crystal & symmetry & system & method & result & measured \\
\hline
AgGaHg$_2$S$_2$Se$_2$ & Cm, no. 8 & - & r²SCAN+rVV10 & volume per atom 24.8 Å³ per atom & - \\
HoRuSi$_2$ & P2$_1$/m, no. 11 & (10$\bar{1}$) surface plane & r²SCAN & surface energy σ 1.78 J m⁻² & - \\
O$_{22}$Sn$_5$W$_8$ & P6$_3$/m, no. 176 & element: Sn & r²SCAN, harmonic & lowest Γ-point optical phonon frequency (r2SCAN, negative if imaginary) 27 1/cm; max. phonon frequency at q = 0 (r2SCAN, without NAC) 901 1/cm; minimum r2SCAN phonon frequency at cell-doubling zone-boundary points (negative if imaginary) 17 1/cm; r²SCAN minimum phonon frequency (negative if imaginary, otherwise set to 0) 0 1/cm; highest r2SCAN phonon frequency 901 1/cm; average phonon frequency (r2SCAN) 352 1/cm & - \\
N$_3$SrW & P2$_1$/c, no. 14 & - & DD-r²SCANH with spin-orbit coupling & computed band gap 1.88 eV & - \\
MgMo$_2$O$_4$ & Fd$\bar{3}$m, no. 227 & temperature: 300, mass of: Mg, mass: 89.0 & Boltzmann equation in r²SCAN+U, with Mg's mass set to 89 & mean relative phonon linewidth at 300 K (BTE, r2SCAN+U, one element's mass changed) 0.50 %; fraction of κ$_L$ due to wave-like tunneling at 300 K from the r2SCAN+U Boltzmann transport equation with one element's atomic mass altered 1.37 %; 4ph share of the total scattering rate of heat-carrying phonons at 300 K (r2SCAN+U phonon BTE, mass substitution on one element) 20.8 %; phonon mean free path at 50% cumulative lattice thermal conductivity at 300 K (BTE, r2SCAN+U, one element's mass changed) 99.7 nm & - \\
PmMgIn2 & P4/mmm & - & r²SCAN+rVV10 & B$_0$ 59 GPa & - \\
AsNaZn & Pnma, no. 62 & - & HSE06 & computed band gap 1.05 eV & - \\
In$_7$Te$_{10}$ & R32, no. 155 & - & r²SCAN & volume per atom 38.0 Å³ per atom & volume = 35.52 Å³/atom (diffraction) \\